Calculated properties

Q: What does DFT-PBE give for CaZnF4 (space group I4_1/a)?
A: The volume is 13.4 Å³ per atom.
In experiments on it, the volume is 13.00 Å³/atom (diffraction).

Q: What does mBJ give for Si3P4 (space group P63/m)?
A: The calculated band gap is 0.46 eV.

Q: What does DFT-r2SCAN give for a 2D sheet of manganese(II) bromide (MnBr2)?
A: The conduction band minimum below the vacuum level is 3.87 eV.

Task: estimate the DFT-PBE result for MgSnSb2 (space group Ima2).
Answer: volume 27.6 Å³ per atom

Q: What does DFT-PBEsol give for PtCrO2 (space group C2/m) (+3.6% [001] uniaxial strain)?
A: The DOS within ~0.4 eV of EF is 0.244 states/eV per atom, the largest atomic spin magnetic moment is 2.519 μ_B, the strain energy Es is 16.40 meV/atom and the uniaxial stress (tension positive) is 14.23 GPa.

Q: What does revPBE give for FeCoPdNi (space group Pmmm)?
A: The magnetization M is 1.38 μB/atom.
As measured, Fe0.25Co0.25Ni0.25Pd0.25 (alloy, Fm-3m) has a saturation moment per atom of 1.478 μB (magnetization isotherm at 50 K).

Task: estimate the DFT (LDA) result for monoclinic dicopper tin trisulfide (+2% biaxial strain parallel to (001), zero out-of-plane strain).
Answer: strain energy Es 8.948 meV/atom and ⟨σ∥⟩ (tension positive) 3.607 GPa

Q: What does AM05 give for CuMnCl4 (space group Cmmm) (remark: doubtful: it relaxed to a cell whose proportions differ from the given one's by over 8%)?
A: The volume is 22.9 Å³ per atom.

Q: What does DFT-PBE give for HfTi2N3 (space group P-3m1) (-1.5% [0001] uniaxial strain)?
A: The DOS within ~0.2 eV of EF is 0.364 states/eV per atom, the strain energy Es is 2.720 meV/atom and the uniaxial stress (tension positive) is -5.526 GPa.

Task: estimate the DFT-PBE result for FeSi-type manganese monosilicide.
Answer: calculated density 5.984 g/cm3, avg. NN distance rNN 2.279 Å, a 4.517 Å and mean distance d_avg of the 13 nearest atoms from the Si site 2.594 Å
When it is measured, the density is 5.9 g/cm³ (288 K) and a = 4.56 Å (cubic).

Q: What does SevenNet-0 (machine-learned potential) give for SmMn2AlAs (space group I4mm)?
A: The volume is 17.1 Å³ per atom.

Task: estimate the DFT-PBEsol result for NbVO4 (space group Cmmm) (remark: not the ground state).
Answer: largest atomic spin magnetic moment 1.073 μ_B

Q: What does vdW-DF-C09 give for Ba2PbTi3O9 (space group P-3m1) (remark: doubtful)?
A: The orientationally averaged effective hole mass (harmonic average) is 1.287 m_0.

Q: What does DFT-r2SCAN give for Ga2AsCl (space group Pmn2_1)?
A: The volume is 26.4 Å³ per atom.

Task: estimate the SevenNet-l3i5 (machine-learned potential) result for InGaN2 (space group P3m1).
Answer: C44 55.40 GPa, Poisson's ratio from the Hill-averaged bulk and shear moduli 0.303, hardness (Vickers, empirical estimate) 9.663 GPa, aggregate compressional wave velocity VP 5.963 km/s, shear sound speed (polycrystalline) 3.173 km/s and Debye characteristic temperature from elastic data 439.2 K

Q: What does DFT-PBEsol give for Y3Sc2InN6 (space group Cm) (under biaxial strain of -0.75% in the (010) plane)?
A: The largest In–ligand distance in the first coordination shell is 2.454 Å and the strain perpendicular to the (010) plane is 0.427 %.